AlB2-type HoB2 by vdW-DF3-opt2 -> volume per atom 11.8 Å³/atom; vs experiment: volume 11.85 Å³/atom (diffraction)
NaAlGe (P4/nmm, #129) by SCAN -> volume per atom 20.9 Å³/atom; vs experiment: volume 21.46 Å³/atom (diffraction)